Formula	Space group	Case	expt.	Method	Remark	Result
intermetallic Hf2Ag	I4/mmm	(001) facet, slab thickness = 5.9 Å	-	DFT (PBEsol)	-	density of electronic states g(E) within roughly 0.2 eV on either side of the Fermi level 2.096 states/eV per atom
spinel cadmium chromium selenide	Fd-3m	titanium-for-chromium substitution (Ti_{Cr}), x_Ti = 25%	-	DFT (PBEsol)	doubtful: the moment doesn't fit the electron count, so bands are partly filled on this k-mesh	net spin magnetisation per cell 9.86 Bohr magnetons; largest local magnetic moment (spin contribution) 2.993 Bohr magnetons
wurtzite AlP	P63mc	(11-20) surface, 3.9 Å film	-	AM05	-	surface energy 0.76 J m-2
tungsten molybdenum silicide (W2MoSi6)	C222	neutral vacant tungsten site (Va_{W}), 36-atom supercell, elemental reference states	-	PET-OMAD-S (machine-learned potential)	-	formation enthalpy 2.54 eV
Ga3AsSb2	P3m1	-	-	SCAN	doubtful	density of electronic states g(E) within roughly 0.4 eV on either side of the Fermi level 0.049 states/eV per atom
beta-germanium(IV) nitride	P63/m	(0001) facet, slab thickness = 4.6 Å	-	PBE0@PBE	-	ionization energy 7.28 eV
indium monotelluride	R3m	two-dimensional (2D) nanosheet, 2-layer stack	-	PBE+D3(BJ)	-	energy of cleavage 0.32 J m-2
MnS	R-3m	neutral Mn vacancy, 28-atom cell, Mn-rich	-	PET-OMat-S (machine-learned potential)	-	formation enthalpy -0.01 eV
LiFeAs	P4/nmm	(100) surface, 5.7 Å film	-	DFT (PBE)	doubtful	density of electronic states g(E) within roughly 0.2 eV on either side of the Fermi level 0.617 states/eV per atom
tetrataenite (NiFe)	-	(101) facet, slab thickness = 6.2 Å	-	DFT (PBEsol)	-	density of electronic states g(E) within roughly 0.2 eV on either side of the Fermi level 0.941 states/eV per atom; spin polarisation near the Fermi level -65.40 %; largest local magnetic moment (spin contribution) 2.815 Bohr magnetons
ZnHfSb2	R3m	(11-20) surface, 4.5 Å film	-	HSE06@PBE	-	ionization energy 5.26 eV
germanium monoselenide	I4/mmm	-	GeSe (Pnma): volume 22.57 Å³/atom (diffraction)	rev-vdW-DF2	-	cell volume per atom 22.1 A^3/atom
Ga4SeS3	Cm	two-dimensional (2D) nanosheet, 1-layer	-	rev-vdW-DF2	doubtful	ionization energy 6.30 eV
barium strontium cadmium oxide (Ba2Sr3CdO6)	Pmm2	-	-	DFT (PBEsol)	-	cell volume per atom 17.4 A^3/atom
gallium aluminum antimonide (Ga4Al3Sb7)	Cm	neutral vacant antimony site (Va_{Sb}) (site 4 of 7), 42-atom supercell, elemental reference states	-	DFT (PBEsol)	doubtful	formation enthalpy 2.86 eV
Sb2STe2	R3m	two-dimensional (2D) nanosheet, 1-layer	-	r2SCAN+D3(BJ)	doubtful: it includes the strain energy of another functional's geometry	enthalpy of formation -0.09 eV per atom
tantalum mononitride	-	(11-20)-oriented slab, about 10 Å thick, with niobium in place of the outermost tantalum	-	DFT (PBE)	-	density of electronic states g(E) within roughly 0.2 eV on either side of the Fermi level 0.442 states/eV per atom
intermetallic Sc2Al	P63/mmc	-	-	DFT (PBEsol)	-	enthalpy of formation -0.36 eV per atom
praseodymium ruthenium carbide (PrRu3C2)	P6/mmm	-	-	DFT (PBE)	-	density of electronic states g(E) within roughly 0.4 eV on either side of the Fermi level 1.053 states/eV per atom; spin polarisation near the Fermi level 71.10 %; largest local magnetic moment (spin contribution) 1.845 Bohr magnetons
intermetallic TiNbAl6	C2/m	neutral vacant aluminum site (Va_{Al}) (next to 8 Al, 2 Nb and 2 Ti), supercell of 24 atoms	-	DFT (PBEsol)	-	mean radial displacement of the defect's first coordination shell (positive outward) -0.017 Å; greatest distance moved by any host atom 0.075 Å
GeTiO4	P312	-	-	DFT (PBEsol)	doubtful	hole effective mass (harmonic mean over directions) 2.479 m₀
InAl2P2As	Imm2	-	-	DFT (PBEsol)	doubtful	average electronic part of the relative permittivity 9.671; long-wavelength refractive index n∞ averaged over polarisation directions 3.110
B2 rubidium chloride	-	(110) facet, slab thickness = 16.5 Å	-	DFT (PBEsol)	-	surface energy 0.19 J m-2
Hg3Zn3Se3Te2S	P31m	neutral Hg-on-Zn antisite, 36-atom cell	-	r2SCAN meta-GGA	-	mean radial displacement of the defect's first coordination shell (positive outward) 0.167 Å; greatest distance moved by any host atom 0.181 Å